rhombohedral InGaO3 (No. 155) by r2SCAN+D3(BJ)-ATM => computed E_g 2.4 eV [experimental value: InGaO3 (β-Ga2O3 type, C2/m): band gap = 3.3 eV (approximate)]
orthorhombic Sn4GeSi3 (No. 25), -1.2% isotropic strain within the (010) plane by DFT-PBE => computed E_g 0.0 eV
trigonal InBN2 (No. 156) by PBE0 => computed E_g 2.7 eV
tetragonal LuTaO4 (No. 115), at p = 9 GPa by DFT-PBE (remark: doubtful) => computed E_g 2.4 eV
ScGaN2 (R-3m) by GW (G₀W₀@PBE) => computed E_g 2.6 eV
rhombohedral AlCdInO4 (No. 160), at p = 7.5 GPa by DFT-PBEsol => computed E_g 1.2 eV
cubic OsGe (No. 198), -0.8% isotropic strain within the (111) plane by DFT-PBE => computed E_g 0.3 eV
hexagonal CaZn2 (No. 191) by DFT-PBE => computed E_g 0.0 eV
β-CsCl by DFT-PBEsol => computed E_g 4.9 eV [experimental value: CsCl (Pm-3m): band gap = 8.3 eV]
Bi2STe2, sheet by PBE0@PBE => computed E_g 2.2 eV
monoclinic Mg7ZnO8 (No. 10) by PBE0@PBE => computed E_g 6.2 eV
tetragonal BaSrZr2O6 (No. 123) by GLLB-SC => computed E_g 6.3 eV
orthorhombic ScCuOTe (No. 25) by MS2 => computed E_g 0.0 eV
zinc-blende CdS, uniaxial strain ∥ [001]: +2% by GW (G₀W₀@PBE) => computed E_g 1.9 eV [experimental value: unstrained CdS (zincblende, F-43m): band gap = 2.53 eV]
ScMn2Sb2 (P-3m1), -2.4% biaxial strain in the (0001) plane by PW91 => computed E_g 0.0 eV
cubic TaN (No. 225), constrained to the CrN lattice by DFT-PBE => computed E_g 0.0 eV [experimental value: unstrained TaN (NaCl type, Fm-3m): band gap = 0 eV (a metal, no gap)]
antiperovskite Ca3SnO (No. 221), shear strain of +2.4% between the [001] and [110] directions by HSEsol => computed E_g 0.3 eV
monoclinic Hf2ZrS6 (No. 12), +1.5% isotropic strain within the (001) plane by PBE+D3(BJ) => computed E_g 0.8 eV
tetragonal ScNbO4 (No. 115) by HSEsol => computed E_g 3.2 eV [experimental value: ScNbO4 (P2/c): optical gap = 4.8 eV (from a fit with excitons, not a Tauc plot, at room temperature, by diffuse reflectance, on a powder)]
rhombohedral Sb2SSeTe (No. 160) by DFT-HSE06 => computed E_g 0.8 eV
orthorhombic TiTaNbMo3 (No. 35) by rSCAN => computed E_g 0.0 eV
monoclinic Al2TaBiO8 (No. 3) by r2SCAN+rVV10 => computed E_g 2.0 eV
BaPbTi2O6 (Pmm2), -3% biaxial strain in the (100) plane by AM05 (remark: doubtful: it relaxed to a cell whose proportions differ from the given one's by over 8%) => computed E_g 1.9 eV
Bi2Te3, 2D sheet by HSE03 => computed E_g 1.3 eV